Computed values

When unstrained Na3OCl (Pm-3m) is measured, the volume is 18.18 Å³/atom (diffraction).
Task: estimate the PET-OMAD-S (machine-learned potential) result for antiperovskite Na<sub>3</sub>OCl ((111) in-plane biaxial strain of +2%).
Answer: volume per atom 18.5 Å3/atom

Task: estimate the PET-OMAD-S+D3(BJ) (machine-learned potential) result for HZO in Pmmn, no. 59.
Answer: volume per atom 10.8 Å3/atom